First-principles data

Formula; Symmetry; System; measured; Functional; Remark; Result
HfZrO4 (hafnium zirconium oxide); P-4m2, no. 115; -; -; WC; -; mean atomic volume 11.0 Å³ per atom
Mn2SnMoO7; Cm; -2% biaxial strain in the (001) plane; -; DFT (LDA); -; calculated E_gap 0.27 eV
BiInS3 (bismuth indium sulfide); -; two-dimensional structure; -; DFT (LDA); -; in-plane ⟨Y2D⟩ 76.45 N/m
Ni-Ag compound NiAg; R-3m, no. 166; +1% uniaxial strain parallel to [0001]; -; DFT-PBEsol; -; mean atomic volume 13.6 Å³ per atom
Sc-Ni-Bi compound ScNi6Bi2; P3m1, no. 156; -; -; DFT-PBE; -; largest on-site spin moment 0.280 μ_B
TaZr3Si3Ge; Pmm2, no. 25; -; -; DFT-PBE; -; mean density of states in a window of roughly ±0.2 eV centred on EF 0.485 states/eV per atom
Al6P2NAs3; P31m, no. 157; -; -; GFN1-xTB (tight binding); -; "single-crystal elastic constant C44 25.50 GPa; Poisson's ratio from the Hill-averaged bulk and shear moduli 0.307; HV (empirical estimate) 4.743 GPa; vL (polycrystal) 5.874 km s⁻¹; polycrystalline transverse sound velocity 3.102 km s⁻¹; θD^el 382.9 K"
4H-ZnS; P63mc; -2.25% biaxial strain in the (0001) plane, other dimensions held; unstrained ZnS (F-43m): highest zone-centre phonon = 276.9 cm⁻¹ (inelastic neutron scattering at room temperature); PBE+D3(BJ); without LO-TO splitting; highest optical phonon frequency at Γ 371 cm-1
Ge5SiN8; F-43m, no. 216; +1.5% uniaxial strain parallel to [001]; -; HSE06@PBE; -; calculated E_gap 2.90 eV
HgZn3S2Se2; Cm, no. 8; under uniaxial strain of +1.5% in the [100] direction, other dimensions fixed; -; HSE06@PBE; -; calculated E_gap 1.31 eV
WSSe; P-6m2; P-6m2 order with 35% unlike pairs; -; PET-OMAD-S+D3(BJ) (machine-learned potential); -; ΔEf -0.79 eV/atom
LiInO2 (lithium indium oxide); R-3m, no. 166; -; -; PET-OMAD-S (machine-learned potential); -; mean atomic volume 10.9 Å³ per atom
HfTi4N5 (hafnium titanium nitride); I4/m, no. 87; -1.5% isotropic strain within the (100) plane; -; PET-OMat-S (machine-learned potential); -; "strain-induced change in total energy 8.170 meV atom⁻¹; average in-plane stress (tensile positive) -8.929 GPa"
GaTe (gallium telluride); -; two-dimensional structure, +2.4% in-plane biaxial strain; -; DFT-PBE; -; calculated Eg (direct) 1.249 eV
Y2InN3 (yttrium indium nitride); P-3m1, no. 164; -; -; DFT-HSE06; -; calculated Eg (direct) 3.095 eV
Cd2AsI; -; two-dimensional structure, fixed Cd2AsBr cell; -; PBE+D3(BJ); -; electron affinity (EA) 3.83 eV
AgCoO2 (silver cobalt oxide); P4/mmm, no. 123; -; -; BLYP; not the ground state; ΔEf -0.35 eV/atom
In4GaAlAs6 (indium gallium aluminum arsenide); P3m1, no. 156; -; -; DFT (LDA); doubtful: it includes the strain energy of another functional's geometry; ΔEf -0.26 eV/atom
SiO2; I-4, no. 82; -; SiO2 (alpha, P3121): formation enthalpy = -3.1471 eV/atom (298 K); DFT-PBE; -; ΔEf -2.69 eV/atom
BAs; P-6m2; -; BAs (zincblende, F-43m): band gap = 1.82 eV; GFN1-xTB (tight binding); -; calculated E_gap 0.44 eV
SiS2; P6222, no. 180; -; SiS2 (bulk chain structure of edge-sharing tetrahedra, Ibam): highest zone-centre phonon = 630 cm⁻¹ (Raman); DFT-PBEsol; without LO-TO splitting; highest optical phonon frequency at Γ 569 cm-1
ScAlO3; R32; -; ScAlO3 (perovskite, Pnma): density = 4.28 g/cm³; DFT-PBE; -; "a 5.105 Å; unit-cell edge length c 13.70 Å; density 3.864 g/cm³; average nearest-neighbor distance 1.971 Å"
Cd2MgF6 (cadmium magnesium fluoride); P-3m1, no. 164; -; -; DFT-PBEsol; -; B0 107 GPa
Sc4In2AlN7 (scandium indium aluminum nitride); R3m, no. 160; -; -; DFT-PBE; -; hole eff. mass (directional harmonic avg.) 0.536 mₑ
MgZnO2 (magnesium zinc oxide); P3m1, no. 156; +2% isotropic strain within the (10-10) plane; -; DFT-PBE; doubtful; hole eff. mass (directional harmonic avg.) 0.759 mₑ
NaTaS3 (sodium tantalum sulfide); R3m, no. 160; under 2 GPa; -; DFT-r2SCAN; -; "a 6.748 Å; unit-cell edge length c 8.474 Å; density 4.474 g/cm³; Na-site bond length averaged over the 12 nearest neighbours 3.416 Å"
Li6SbBi; R-3m, no. 166; +0.5% isotropic strain within the (0001) plane; -; SCAN; -; electron effective mass m* 0.34 mₑ
VO2 (vanadium oxide); I41/amd, no. 141; -; -; DFT-PBEsol; -; "mean density of states in a window of roughly ±0.4 eV centred on EF 0.642 states/eV per atom; spin polarisation of the electronic states near the Fermi level 89.41 %; largest on-site spin moment 1.048 μ_B; relative total energy (C2/m phase taken as zero) 48.22 meV atom⁻¹"
Ba-Hf-Ni-Al compound BaHfNi4Al6; P6/mmm, no. 191; +2.4% (0001) biaxial strain, out-of-plane dimension fixed; -; DFT (LDA); -; mean density of states in a window of roughly ±0.4 eV centred on EF 0.628 states/eV per atom
Ca4HfN4; P-1; +2% biaxial strain in the (100) plane; -; PET-OMat-S (machine-learned potential); -; "strain-induced change in total energy 6.531 meV atom⁻¹; average in-plane stress (tensile positive) 3.038 GPa"
Co2Ni2SiGe; P3m1, no. 156; -; -; DFT-PBEsol; -; "mean density of states in a window of roughly ±0.2 eV centred on EF 0.759 states/eV per atom; spin polarisation of the electronic states near the Fermi level -7.24 %; largest on-site spin moment 0.107 μ_B"
B27 TiSi; -; -; formation enthalpy = -145 kJ/mol (direct reaction calorimetry); DFT (LDA); -; ΔEf -0.85 eV/atom